DFT results

compound & symmetry & system & expt. & theory & remark & result \\
\hline
AuNaTe4 & P2/c, No. 13 & under an applied pressure of 4 GPa & - & HSE06@PBE & - & calculated band gap 0.6 eV \\
Ge2BiGaS5 & P3m1 & - & - & LDA & doubtful: it relaxed to a cell whose proportions differ from the given one's by over 8% & electronic density of states near the Fermi level (within about 0.2 eV) 0.307 states/eV per atom \\
tungsten disulfide (WS2) & P6_3/mmc, No. 194 & (0001) biaxial strain, ε = -3% & - & GFN1-xTB (tight binding) & - & energy relative to the unstrained structure 24.47 meV atom⁻¹; average in-plane stress (tensile positive) -8.031 GPa \\
ordered In0.25Al0.75N & Cm, No. 8 & - & - & LDA & - & calculated Eg^dir 2.284 eV \\
ordered Si0.5Ge0.5 & R-3m, No. 166 & -2% [11-20] uniaxial strain & - & PBE & - & energy relative to the unstrained structure 3.997 meV atom⁻¹; uniaxial normal stress (compression negative) -2.902 GPa \\
YGa2AlN4 & Cm, No. 8 & - & - & LDA & doubtful: it includes the strain energy of another functional's geometry & enthalpy of formation -1.1 eV atom⁻¹ \\
niobium carbide (NbC) & P-6m2, No. 187 & - & NbC (Fm-3m): formation enthalpy = -138 kJ/mol (298 K) & PBEsol & - & enthalpy of formation -0.2 eV atom⁻¹ \\
silver (Ag) & Fm-3m, No. 225 & - & volume = 17.05 Å³/atom (293 K, diffraction) & PET-OMAD-S (machine-learned potential) & - & V/N 17 Å^3/atom \\
Al4Se3S & P3m1 & - & - & GW (G₀W₀@PBE) & - & calculated band gap 2.0 eV \\
ZrSe2 & - & sheet & - & HSE06 & - & calculated band gap 1.1 eV \\
germanium dioxide (GeO2) & C222_1, No. 20 & - & GeO2 (rutile, P42/mnm): band gap = 4.6 eV (single crystal, spectroscopic ellipsometry) & r2SCAN & - & calculated Eg^dir 4.167 eV \\
BiSbSe3 & R3m, No. 160 & - & - & PBE+D3 & - & softest optical mode frequency at q = 0 (negative if unstable) 48.66 cm-1 \\
ZrSi5N8 & I-4 & - & - & rev-vdW-DF2 & - & V/N 11 Å^3/atom \\
TiNbSi4 & Pmma, No. 51 & - & - & r2SCAN & - & longest Si–neighbour distance in the first coordination sphere 3.129 Å \\
Li3Ag3PAs & P3m1, No. 156 & - & - & PBEsol & - & electronic density of states near the Fermi level (within about 0.2 eV) 0.050 states/eV per atom \\
ordered Sb2Se0.5Te2.5 & Cm, No. 8 & - & - & PET-MAD-S 1.6+D3(BJ) (machine-learned potential) & without LO-TO splitting & highest-frequency Γ mode without LO–TO splitting 206 cm-1 \\
GeSb2Se2Te2 & - & sheet, biaxially strained in plane by +1.2% & - & LDA & - & CBM effective mass 0.10 m_0 \\
TaVO5 & I4mm, No. 107 & - & TaVO5 (Pnma): volume = 16.19 Å³/atom (diffraction) & PBE & - & V/N 17 Å^3/atom \\
LiAgS & F-43m & - & - & PBEsol & - & elastic tensor component C44 23.96 GPa; Poisson's ratio νH in the Hill approximation 0.335; polycrystalline longitudinal elastic wave velocity vl 4.395 km s⁻¹; polycrystalline shear wave velocity 2.188 km s⁻¹; Debye temperature from elastic constants 283.7 K \\
ordered Sc0.6Al0.4N & I4/mmm, No. 139 & - & - & PBE & - & enthalpy of formation -1.5 eV atom⁻¹ \\
Sr5Ge3H & I4/mcm, No. 140 & - & - & PBE+D3(BJ) & - & V/N 29 Å^3/atom \\
In3Cu5O4 & C2 & - & - & PBEsol & - & enthalpy of formation -0.5 eV atom⁻¹ \\
ordered Hg0.25Cd0.75S0.75Te0.25 & Cm, No. 8 & - & - & PBE+D3 & doubtful: the gap is so narrow that the bands may be inverted & mh* (harmonic average over directions) 0.135 m_0 \\
Li6NiB4O10 & P-1 & - & - & PBE+U & - & unit-cell parameter a 3.273 Å; cell length b 6.690 Å; lattice constant c 9.309 Å \\